Simulation summary

Compound & Space group & System & Functional & Remark & Result & measured \\
\hline
TiWO5 & Pmn21, No. 31 & [010]–[100] shear strain: +1.5% & MACE-MPA-0 (machine-learned potential) & - & energy relative to the unstrained cell 0.593 meV/atom; shear stress 0.926 GPa & - \\
Pb4C3Ge & Amm2, No. 38 & uniaxially strained by -1% along [001] & revPBE+D3(BJ) & - & computed band gap 0.00 eV & - \\
LaScTa2O8 & Cm, No. 8 & (001)-plane biaxial strain: +2% & PBEsol & - & longest distance from La to its first shell of neighbours 2.697 Å; strain normal to the (001) plane -1.044 % & - \\
fcc Y & Fm-3m & - & PBEsol & - & volume 30.7 Å³ per atom & Y (P63/mmc): volume = 33.18 Å³/atom (diffraction) \\
SrSc2ZrO6 & Pmc21, No. 26 & - & PBEsol & - & formation energy -3.42 eV per atom & - \\
InGa3Al2N6 & Cm, No. 8 & (001)-plane biaxial strain: -1.5% & HSE06@PBE & - & computed smallest direct gap 2.832 eV & - \\
ZnLa4HgSe8 & I-4 & -1% biaxial strain in the (001) plane & PET-OMat-S (machine-learned potential) & - & energy relative to the unstrained cell 1.068 meV/atom; mean in-plane stress, positive in tension -0.586 GPa & - \\
LaY2LuO6 & P3m1, No. 156 & uniaxially strained by +4.5% along [0001] & SevenNet-0+D3(BJ) (machine-learned potential) & - & energy relative to the unstrained cell 9.089 meV/atom; uniaxial stress, positive in tension 4.734 GPa & - \\
GeSiO4 & P-421m, No. 113 & under uniaxial strain of +1.5% in the [001] direction, other dimensions fixed & PBEsol & - & energy relative to the unstrained cell 3.380 meV/atom; uniaxial stress, positive in tension 8.838 GPa & - \\
HfMoSe2Te2 & - & freestanding sheet & PBE & - & density of states within about 0.2 eV of the Fermi level 0.584 states/eV per atom; spin polarisation near the Fermi level -14.93 %; largest spin moment on one atom 0.266 μB & - \\
FeB-type HfSi & Pnma & - & LDA & - & density of states within about 0.2 eV of the Fermi level 0.220 states/eV per atom & - \\
titanium disulfide & P-3m1, No. 164 & - & LDA & - & lowest optical phonon at the zone centre (negative if imaginary) 186.9 cm⁻¹ & - \\
SiGe & P3m1 & - & LDA & without LO-TO splitting & highest zone-center phonon frequency 490 cm⁻¹ & Si0.5Ge0.5 (diamond-type random alloy, Fd-3m): highest zone-centre phonon = 490 cm⁻¹ (film, 300 K, Raman scattering) \\
NbTi3Si4 & Pmmm, No. 47 & (100)-plane biaxial strain: +0.75% & LDA & - & volume 14.3 Å³ per atom & - \\
CuFeI4 & Cm, No. 8 & (001)-plane biaxial strain: -3% & LDA & - & density of states within about 0.2 eV of the Fermi level 1.122 states/eV per atom; spin polarisation near the Fermi level -34.32 %; largest spin moment on one atom 3.208 μB & - \\
La6AlSn & P4/mmm, No. 123 & - & PET-OMat-S (machine-learned potential) & - & bulk modulus 39 GPa & - \\
SrPbZr2O6 & Pmm2, No. 25 & uniaxially strained by +1.5% along [010] & PBEsol & - & lattice constant a 4.104 Å; lattice constant b 8.384 Å; lattice constant c 4.190 Å; density 6.602 g/cm³; mean distance to the nearest neighbour 2.153 Å; shortest distance from O to its first shell of neighbours 1.995 Å & - \\
CdIn2SnO6 & P-6m2, No. 187 & - & MACE-MPA-0 (machine-learned potential) & - & volume 14.4 Å³ per atom & - \\
CdGaAlSe4 & I-4 & - & PBEsol+D3 & - & formation energy -0.69 eV per atom & - \\
Y2GaAlO6 & P-6m2 & - & RPBE & - & mean electron effective mass 0.47 electron masses & - \\
HfZrTiS6 & R3, No. 146 & keeping the HfZrTiSe6 lattice & PBE+D3(BJ) & - & mean distance to the nearest neighbour 2.492 Å; mean distance from the S site to its 3 nearest neighbours 2.534 Å & - \\
fcc tungsten & - & - & PBE & - & volume 16.4 Å³ per atom & W (Im-3m): volume = 15.85 Å³/atom (diffraction) \\
rutile titanium dioxide & P42/mnm, No. 136 & (001)-plane biaxial strain: +1.5% & PET-OMat-S (machine-learned potential) & - & lowest optical phonon at the zone centre (negative if imaginary) -142.4 cm⁻¹ & - \\
NaMgAs & P4/nmm & -0.75% biaxial strain in the (001) plane & PBE0 & - & computed smallest direct gap 2.466 eV & - \\
GdZn & Pm-3m & at 4 GPa & CHGNet 0.3.0 (machine-learned potential) & - & volume 22.4 Å³ per atom & GdZn (Pm-3m) at ambient pressure: volume = 23.68 Å³/atom (diffraction) \\
Sc2InGaO6 & Cm, No. 8 & ordered Cm structure with 57% unlike-atom pairs & PBE & - & density 4.699 g/cm³; mean distance to the nearest neighbour 1.963 Å & - \\
WMo3S8 & P-6m2, No. 187 & uniaxially strained by -1.5% along [11-20] & PBE+D3(BJ) & - & lattice constant a 3.146 Å; lattice constant c 24.21 Å; density 5.881 g/cm³; mean distance to the nearest neighbour 2.393 Å; shortest distance from W to its first shell of neighbours 2.399 Å; longest distance from W to its first shell of neighbours 2.411 Å & - \\
Ti2CSi & Pmm2, No. 25 & (001)-plane biaxial strain: +1.6% & MACE-MPA-0 (machine-learned potential) & - & volume 13.6 Å³ per atom & - \\
Y2O3 & P-3m1 & on the lattice of La2O3 & PBEsol & without LO-TO splitting & highest zone-center phonon frequency 419 cm⁻¹ & unstrained Y2O3 (Ia-3): highest zone-centre phonon = 592 cm⁻¹ (powder, Raman) \\
gallium phosphide & R-3m, No. 166 & - & PET-OMat-S (machine-learned potential) & - & energy relative to the zinc blende structure 131.9 meV/atom & - \\
TaMoCo6 & P-6m2 & -1.5% biaxial strain in the (0001) plane & PBEsol & - & computed band gap 0.00 eV & - \\
molybdenum disulphide & - & freestanding sheet, isotropic in-plane strain of +1% & non-SCC DFTB+LJ (tight binding) & without LO-TO splitting & highest zone-center phonon frequency 718 cm⁻¹ & - \\